EuRh2As2 (I4/mmm): calculated and measured properties

Lattice constant a. Calculations give 4.063 Å with PBE and 4.019 Å with PBEsol. Measurements give 4.075 Å (tetragonal ThCr2Si2 type, single crystal, 298 K, X-ray diffraction) and 4.067 Å (single crystal, single-crystal X-ray diffraction).

Lattice constant c. Calculations give 11.6 Å with PBE and 11.11 Å with PBEsol. Experiment gives 11.295 Å (tetragonal ThCr2Si2 type, single crystal, 298 K, X-ray diffraction) and 11.319 Å (single crystal, single-crystal X-ray diffraction).

Néel temperature. Calculations give 103 K with r2SCAN+U. Measurements give 47 K (for Eu, of the Eu moments, by magnetic susceptibility, on a single crystal).